{"compound": "Ge3Si2", "space_group": "R3m", "system": "biaxially strained by -1.5% in the (100) plane", "method": "SevenNet-l3i5 (machine-learned potential)", "volume [Å³/atom]": 21.9}
{"compound": "lead metastannate (PbSnO3)", "space_group": "I4/m", "system": "biaxially strained by -2% in the (001) plane", "method": "SevenNet-l3i5 (machine-learned potential)", "volume [Å³/atom]": 17.5, "lab value": "unstrained PbSnO3 (Fd-3m): volume 15.39 Å³/atom (diffraction)"}
{"compound": "OsNbLi2O6", "space_group": "R3", "system": "biaxially strained by -0.8% in the (0001) plane", "method": "PBEsol", "remark": "doubtful", "volume [Å³/atom]": 10.2}
{"compound": "TiSO5", "space_group": "Pnma", "system": "at 3 GPa", "method": "PBEsol", "volume [Å³/atom]": 13.3, "lab value": "TiSO5 (Pnma) at ambient pressure: volume 12.95 Å³/atom (298 K, diffraction)"}